DFT results

Crystal & Space group & System & Method & Remark & Mean atomic volume [A^3/atom] & expt. \\
\hline
post-perovskite magnesium metasilicate & - & pressure: 4.5 GPa & LAK & - & 8.0 & MgSiO3 (Pbca) at ambient pressure: volume 10.42 Å³/atom (diffraction) \\
tetragonal zircon bismuth orthovanadate & I4$_{1}$/amd, #141 & - & DFT (r2SCAN) & - & 14.4 & volume 14.63 Å³/atom (diffraction) \\
ordered In$_{0.4}$Al$_{0.6}$N & C2/m, #12 & - & DFT (r2SCAN) & - & 10.1 & - \\
Pb$_{2}$HgO$_{2}$Cl$_{2}$ & C2/m, #12 & (010) in-plane biaxial strain of +1.2% & r2SCAN+rVV10 & - & 21.9 & - \\
Ti$_{3}$Cr$_{2}$ & R-3m, #166 & - & DFT (PBEsol) & - & 14.1 & - \\
tetragonal Mo5Si3 & I4/mcm & +0.75% uniaxial strain along [110] & PET-OMat-S (machine-learned potential) & - & 14.4 & unstrained Mo5Si3 (I4/mcm): volume 14.17 Å³/atom (diffraction) \\
CsTaBr6 & C2/m & - & hybrid DFT (HSE06) & - & 41.9 & - \\
ordered ScGa$_{2}$Al$_{0.5}$In$_{0.5}$O$_{6}$ & C2, #5 & -2% [100] uniaxial strain & PET-OMat-S (machine-learned potential) & - & 11.7 & - \\
Ga$_{2}$AlAs$_{3}$ & Cmc2$_{1}$, #36 & - & GFN1-xTB (tight binding) & - & 23.2 & - \\
Ti$_{2}$CuAl$_{2}$ & I4mm, #107 & (001) in-plane biaxial strain of -1% & PET-MAD-S 1.6 (machine-learned potential) & - & 14.8 & - \\
V$_{3}$Cr$_{3}$Ge$_{2}$ & R32, #155 & (0001) in-plane biaxial strain of -1.6% & DFT (r2SCAN) & - & 12.2 & - \\
Mg3Zn3S4Te2 & P3m1 & - & DFT (r2SCAN) & - & 24.2 & - \\
Ba$_{2}$CuInO$_{3}$S & P4/nmm, #129 & - & SCAN+rVV10 & doubtful: the cell isn't fully relaxed & 17.5 & - \\
MnPtZn$_{2}$ & I4/mmm, #139 & pressure: 3 GPa & DFT (PBEsol) & - & 13.4 & - \\
Al2Ti2O7 & C2/c & - & DFT (PBEsol) & - & 11.8 & - \\
platinum trifluoride & P321, #150 & - & DFT (r2SCAN) & - & 16.1 & - \\
BaPdSn2 & Pnma & - & PET-OMAD-S (machine-learned potential) & - & 26.0 & - \\
ordered Hf$_{0.5}$Zr$_{0.5}$S$_{1.75}$Se$_{0.25}$ & P3m1, #156 & -1% [0001] uniaxial strain & r2SCAN+D3(BJ) & - & 22.6 & - \\
RbCuF$_{6}$ & R-3, #148 & - & hybrid DFT (HSE06) & - & 15.8 & - \\
sulfurous dichloride & P2$_{1}$/c, #14 & pressure: 2 GPa & SevenNet-0+D3(BJ) (machine-learned potential) & - & 19.3 & - \\
ordered Hf$_{2}$Mo$_{0.5}$W$_{0.5}$Pb & P4/mmm, #123 & (100) in-plane biaxial strain of +1% & DFT (r2SCAN) & - & 20.5 & - \\
Zn₃SSeTe & No. 44 & - & DFT (PBEsol) & - & 23.0 & - \\
Ni$_{2}$Ag$_{2}$Cu$_{3}$Al$_{3}$ & Cm, #8 & pressure: 3 GPa & PET-OMat-S (machine-learned potential) & - & 13.8 & - \\
Fe$_{5}$S$_{6}$ & P-31c, #163 & - & PET-OMat-S (machine-learned potential) & - & 13.2 & - \\